Calculated properties

Crystal, Space group, Case, Theory, Remark, Volume [Å³/atom], experiment
Pb2YNbO6, Fm-3m, -, DFT-LDA, -, 14.1, -
monoclinic In2S3, Cc, -, DFT (PBEsol), -, 25.4, In2S3 (R-3c): volume 21.83 Å³/atom (diffraction)
Co2AgCu, P-6m2, -, EAM (force field), -, 13.0, -
WMoO6, Cmm2, started as Cmm2 (form 1), DFT (PBEsol), -, 14.0, -
tetragonal Ni3Mn, P4/mmm, -, DFT (PBE), not the ground state, 11.0, Ni3Mn (Pm-3m): volume 11.60 Å³/atom (diffraction)
zinc-blende CdSe, -, at 8 GPa, PBEsol+D3(BJ), -, 24.4, CdSe (P63mc) at ambient pressure: volume 28.05 Å³/atom (diffraction)
orthorhombic Fe2OF3, Cmcm, (001) plane strained biaxially by +0.5%, DFT (PBE), not the ground state, 12.1, -
monoclinic CuK2F4, P2_1/c, -, CHGNet 0.3.0 (machine-learned potential), -, 17.5, CuK2F4 (I4/mmm): volume 15.64 Å³/atom (diffraction)
orthorhombic PbSe, Cmcm, under uniaxial strain of +2.4% in the [100] direction, r2SCAN+rVV10, -, 28.8, "unstrained PbSe (Fm-3m): volume 28.67 Å³/atom (298 K, diffraction)"
rhombohedral Ni3PtCo3, R3m, -, PET-OMat-S (machine-learned potential), -, 11.8, -
trigonal GeNbCSn, P3m1, -, DFT (PBEsol), -, 18.1, -
monoclinic GaAl7N4P4, Pm, at 6 GPa, DFT (PBEsol), -, 14.2, -
cubic Ag2Ru, Fm-3m, -, PET-OMat-S (machine-learned potential), -, 20.2, -
rhombohedral Al4GaPAs4, R3m, (0001) plane strained biaxially by +1%, DFT (PBE), -, 23.3, -
orthorhombic MnGeO4, Cmmm, (001) plane strained biaxially by -1%, DFT (PBE), -, 9.5, -
rhombohedral AlBNSb, R3m, -, vdW-DF-C09, -, 14.7, -
orthorhombic ZnPd2, Cmcm, at 8 GPa, DFT (PBE), -, 14.1, -
rhombohedral Ni2PtPd, R-3m, -, PET-OMat-S (machine-learned potential), -, 13.4, -
monoclinic Ga4Ni3, C2/m, -, DFT (PBE), -, 14.8, Ga4Ni3 (Ia-3d): volume 13.27 Å³/atom (diffraction)
cubic KCdF3, Pm-3m, -, DFT-LDA, -, 15.9, KCdF3 (Pnma): volume 16.13 Å³/atom (diffraction)
tetragonal Ti2HfN3, I4/mmm, (001) plane strained biaxially by +0.75%, PET-MAD-S 1.6 (machine-learned potential), -, 10.5, -
Co2GaSn, P4/mmm, at 6 GPa, SevenNet-l3i5 (machine-learned potential), doubtful: it relaxed to a cell whose proportions differ from the given one's by over 8%, 13.3, -
monoclinic PtSnS2Se2, P2/m, -, optB88-vdW, -, 23.3, -
rhombohedral Ti6ZrN7, R-3m, -, DFT (PBE), -, 9.9, -